| compound | symmetry | case | measured | theory | remark | result |
|---|---|---|---|---|---|---|
| Ca4H6BrCl | C2/m, no. 12 | - | - | r²SCAN+D3(BJ) | without LO-TO splitting | highest Γ-point phonon frequency 1179 cm-1 |
| Ba3S2Se | P-3m1, no. 164 | lattice fixed to that of Pb3S2Se | - | HISS+SOC | - | calculated VBM–CBM gap 2.51 eV |
| CaS2 | Immm, no. 71 | - | - | SevenNet-l3i5 (machine-learned potential) | without LO-TO splitting | highest Γ-point phonon frequency 468 cm-1 |
| V3Se | Pm-3n, no. 223 | - | - | DFT (r2SCAN) | - | lowest ω_opt(Γ) (< 0 if imaginary) 150.9 cm-1 |
| ZrIrLiAl | F-43m, no. 216 | lattice fixed to that of ZrIrCuAl | - | HSE12s | - | lowest ω_opt(Γ) (< 0 if imaginary) 144.3 cm-1 |
| In5PAsSb3 | R3m, no. 160 | - | - | DFT-PBEsol | - | c33 90.64 GPa; c44 20.01 GPa; Poisson's ratio (Hill) 0.301; estimated Vickers hardness (empirical correlation) 3.338 GPa; longitudinal wave speed c_L in a polycrystal 3.745 km s⁻¹; speed of sound (shear waves, polycrystal) 2.000 km s⁻¹ |
| Na2CdZnP2 | P-6m2, no. 187 | - | - | hybrid DFT (HSE06) | - | calculated VBM–CBM gap 1.05 eV |
| Mg2PbS3 | P-3m1, no. 164 | - | - | hybrid DFT (HSE06) | - | calculated VBM–CBM gap 1.82 eV |
| AuBC4N4 | P-43m | on the lattice of CuBC4N4 | - | DFT-PBEsol | - | calculated VBM–CBM gap 3.74 eV |
| Ba2MnZn2As2O2 | I4/mmm, no. 139 | - | a = 4.234 Å | DFT (r2SCAN) | - | a 4.222 angstrom; lattice parameter c 19.49 angstrom; ρ 6.138 g cm⁻³; average distance from each atom to its closest neighbor 2.458 angstrom; minimum first-shell distance around Mn 2.111 angstrom; first-shell Mn bond distance (max.) 2.111 angstrom |
| Fr2PdH6 | Fm-3m, no. 225 | external pressure of 1 GPa | - | DFT (r2SCAN) | - | calculated minimum direct band gap 3.678 eV |
| AgCu2Br4 | I-4, no. 82 | lattice fixed to that of AgCu2I4 | - | DFT (r2SCAN) | - | lowest ω_opt(Γ) (< 0 if imaginary) 36.93 cm-1 |
| MgCd2Zn2Se5 | R3m, no. 160 | - | - | PET-MAD-S 1.6 (machine-learned potential) | - | V/N 25.8 Å3/atom |
| TiNbC | R-3m, no. 166 | - | - | DFT-PBEsol | - | V/N 13.4 Å3/atom |
| Mg2Y3Hf | P4/mmm | - | - | hybrid DFT (HSE06) | - | calculated VBM–CBM gap 0.00 eV |
| Ba | Im-3m | +1.5% biaxial strain in the (001) plane | - | PET-OMat-S (machine-learned potential) | - | energy relative to the unstrained structure 0.693 meV atom⁻¹; mean in-plane stress (negative in compression) 0.127 GPa |